DFT results

When the (110) surface of CaYAuSn (space group F-43m) (7.8 Å film) is calculated with HSE06, the calculated VBM–CBM gap is 0.00 eV.
We ran WC on TaNi2Zn (space group P4/mmm) and found that its calculated VBM–CBM gap is 0.00 eV.
We ran r2SCAN+rVV10 on triclinic cupric tungstate (remark: not the ground state) and found that its largest single-site spin moment (m$_{max}$) is 0.706 μ_B. In the lab, it shows an ordered moment of 0.67 μB (for Cu).
When substitutional H on the O site in cubic perovskite strontium metasilicate (1 of 24 replaced) is calculated with r2SCAN+D3(BJ), the total magnetic moment per cell is 1 μ_B and the largest single-site spin moment (m$_{max}$) is 0.160 μ_B.